Calculated properties

1. TiV3In2C2 [P3m1]: HSE volume 13 Å³ per atom
2. K2NiF4-type Ca2SiO4 [I4/mmm]: WC volume 11 Å³ per atom [measured: Ca2SiO4 (P21/c): volume = 12.36 Å³/atom (diffraction)]
3. C4H5NO4S [#2]: r²SCAN+rVV10 computed smallest direct gap 3.979 eV
4. CoIr2Mo [#63], -0.75% (001) biaxial strain: GGA-PBEsol density of states within about 0.2 eV of the Fermi level 0.850 states/eV per atom, energy relative to the unstrained cell 3.294 meV/atom, mean in-plane stress, positive in tension -5.213 GPa
5. CaIn4Pd2Si2Sr [#5]: HSEsol volume 22 Å³ per atom
6. Pb2STe [#38]: rev-vdW-DF2 volume 30 Å³ per atom
7. FeMnNi4Pd2 [#25]: optPBE-vdW (remark: doubtful: it includes the strain energy of another functional's geometry) energy of formation -0.1 eV per atom
8. CaPdCl6 [R-3m]: M05-2X (remark: doubtful: the run may have ended in a false, metastable or unconverged electronic or spin state) computed band gap 4.5 eV
9. InNi2U2 [#127], +2.4% (001) biaxial strain: PET-OMat-S (machine-learned potential) volume 19 Å³ per atom
10. Mn2NbNi4Ta [#123], [001] axis strained uniaxially by -1%: r²SCAN volume 13 Å³ per atom
11. Ba3Ge2Pb2Zn2 [#8]: GGA-PBEsol bulk modulus 40 GPa
12. Hf3PN [Cmcm]: HSE density of states within about 0.2 eV of the Fermi level 0.209 states/eV per atom